## CuAlSnSe4 (1 0 2) surface (I-4)
r2SCAN+rVV10 results
remark: may be polar
surface energy: 0.68 J/m²

## Hg2BeTe3 (Imm2), neutral Hg vacancy
r2SCAN+rVV10 results
change of the net moment by a vacancy: 0.00 μB

## RbLuSe2 (R-3m)
r2SCAN+rVV10 results
formation energy: -1.97 eV per atom

## SrPt2O4 (I41/a)
r2SCAN results
shear modulus: 34 GPa
Young's modulus: 94 GPa

## Cu8Ga7RuO16 (P1)
r2SCAN results
density: 6.01 g/cm³
energy above competing phases: 214 meV/atom
cohesive energy: 4.43 eV/atom

## Zr8O3N2 (R-3m)
r2SCAN results
calculated band gap: 0.00 eV

## cubic dipotassium hexafluoromanganate, neutral Mn vacancy, Mn-rich
r2SCAN+U results
formation energy: 14.87 eV

## Mg2ZnO3 (P-3m1)
G0W0 with the Bethe-Salpeter equation (from r2SCAN) results
remark: estimated for the indirect exciton, with the direct one at 5.65 eV
calculated optical gap by G0W0 and the Bethe-Salpeter equation: 5.53 eV

## FeGa2O4 (Imma), (100) surface
r2SCAN results
work function: 3.90 eV

## VReOF5·4H2O (P21)
r2SCAN+U+rVV10 results
bulk modulus: 36 GPa

## Cd(C5H3O2N2)(N3) (P21/c)
r2SCAN results
density: 2.11 g/cm³
energy above competing phases: 284 meV/atom
cohesive energy: 4.86 eV/atom

## orthorhombic ytterbium manganite
HSE06 results
calculated least direct gap: 0.32 eV
measured: YbMnO3 (P63cm): optical gap 1.35 eV (powder, absorption edge)

## Ag2MgSnS4 (I-42m)
r2SCAN+rVV10 results
volume: 23.5 Å³ per atom

## ScTl3 (Pm-3m)
r2SCAN results
volume: 24.9 Å³ per atom

## AuAl31O48 (R3)
r2SCAN results
bulk modulus: 252 GPa

## scandium(III) bromide (R-3)
r2SCAN+rVV10 results
formation energy: -1.96 eV per atom
measured: formation enthalpy -743.1 kJ/mol (298 K)